DFT results

Within DFT (LDA), titanium dioxide (P3_221, no. 154) is found to have a V/N of 19.3 Å³ per atom. As measured, TiO2 (P42/mnm) has a volume of 10.39 Å³/atom (diffraction).
normal spinel manganese gallate was studied in DFT-PBEsol, where its V/N equals 10.7 Å³ per atom.
AgAu2In (F-43m) was studied in DFT-PBEsol, where its V/N equals 17.9 Å³ per atom.
Within DFT-PBE, hexagonal lithium peroxide (uniaxial [11-20] strain of +0.8%) is found to have a V/N of 8.3 Å³ per atom. Experimentally, unstrained LiO (P63/mmc) has a volume of 8.37 Å³/atom (diffraction).